Computed values

We ran vdW-DF-cx on solid hydrogen peroxide (HO) (P41212, #92) and found that its volume is 7.1 Å³/atom. When it is measured, the volume is 8.24 Å³/atom (diffraction). We ran B3PW91 on InPOS3 (P1) and found that its volume is 24.1 Å³/atom.